Simulation summary

NbAu3Zn2 (P4/mmm); PBEsol; mean atomic volume: 15.9 Å³/atom
LiPdAu intermetallic (Imma, #74), periodic 1/1 multilayer; r2SCAN; ΔEf: -0.33 eV atom⁻¹
2H delafossite AgAlO2; OFR2; calculated bandgap energy: 1.62 eV [experimental value: AgAlO2 (Pna21): band gap 2.83 eV]
barium strontium tin oxide (Ba3Sr3Sn2O2) (R-3m, #166), periodic 1/1 multilayer; PBEsol; mean atomic volume: 28.9 Å³/atom
ZrTiIr4Cu2 intermetallic (P4/mmm, #123), periodic 2/2 multilayer; MS-PBEl (remark: doubtful: it includes the strain energy of another functional's geometry); ΔEf: -0.53 eV atom⁻¹
LaAu4In intermetallic (F-43m, #216); WC (remark: doubtful: it includes the strain energy of another functional's geometry); ΔEf: -0.49 eV atom⁻¹
BaSrCu6Si2 (P-4m2), 1 + 1 superlattice; MS-PBEl (remark: doubtful: it includes the strain energy of another functional's geometry); ΔEf: -0.12 eV atom⁻¹
BiSeI (P6_3mc, #186); optPBE-vdW; orientationally averaged effective hole mass (harmonic average): 1.247 m_0; Voigt–Reuss–Hill shear modulus: 9.50 GPa; Hill-averaged Young's modulus: 24.31 GPa; stiffness matrix element C11: 46.30 GPa; stiffness matrix element C12: 17.50 GPa; stiffness matrix element C13: 8.61 GPa
CoNiPt2 intermetallic (Pmmm, #47), periodic 1/1 multilayer; r2SCAN; density of states N(E) averaged over approximately EF ± 0.4 eV: 0.944 states/eV per atom; spin polarization ratio near the Fermi energy: -60.36 %; maximum local spin moment: 2.156 μ_B
Cd4MgHgSe4Te2 (Pmn2_1, #31), periodic 2/2 multilayer; HSE06; calculated bandgap energy: 1.23 eV
Ta4ReWMn2 intermetallic (Pmm2, #25); TM; calculated bandgap energy: 0.00 eV
Fe3Ni intermetallic (C2/m, #12); LAK (remark: doubtful: it includes the strain energy of another functional's geometry); ΔEf: 0.16 eV atom⁻¹
2H-NbS2; rVV10; density of states N(E) averaged over approximately EF ± 0.4 eV: 0.731 states/eV per atom
rubidium copper gold carbide (Rb2CuAuC4) (P4/mmm, #123), periodic 1/1 multilayer; PBEsol+D3; orientationally averaged effective hole mass (harmonic average): 0.814 m_0
Cu4Ge2Se3S3 (Pmm2, #25), periodic 1/1 multilayer; HSE06 (remark: doubtful: it includes the strain energy of another functional's geometry); ΔEf: -0.37 eV atom⁻¹
PtAg3 (Pm-3m); r2SCAN; mean atomic volume: 16.7 Å³/atom
ordered Hf0.5Ti0.5Cr2 (Pmma, #51), periodic 2/2 multilayer; PBEsol; mean atomic volume: 13.7 Å³/atom
Y2Ni2Au intermetallic (Cmmm, #65); PET-OMat-S (machine-learned potential); Debye temperature ΘD from the average sound velocity: 242.9 K
ZrSeHI, ultrathin sheet, 2L, parallel, top-layer Se over bottom-layer H; vdW-DF-cx (remark: doubtful); EA: 2.67 eV
RhPt2Al2 intermetallic (Cmmm, #65); PET-OMat-S (machine-learned potential); incompressibility: 178 GPa
LiLa2AuO2TeS (Pm), 2 + 2 superlattice; MACE-MPA-0+D3(BJ) (machine-learned potential); ΔEf: -2.27 eV atom⁻¹
TaMoMnGe (F-43m); RPA@PBEsol (remark: doubtful: it includes the strain energy of another functional's geometry); ΔEf: -0.06 eV atom⁻¹
AgGa3AsPSe2 (Pmm2, #25), periodic 3/3 multilayer; HSE06; mean atomic volume: 23.3 Å³/atom
Hf4Co2NiPt intermetallic (Pm, #6), periodic 1/1 multilayer; PBEsol; mean atomic volume: 16.1 Å³/atom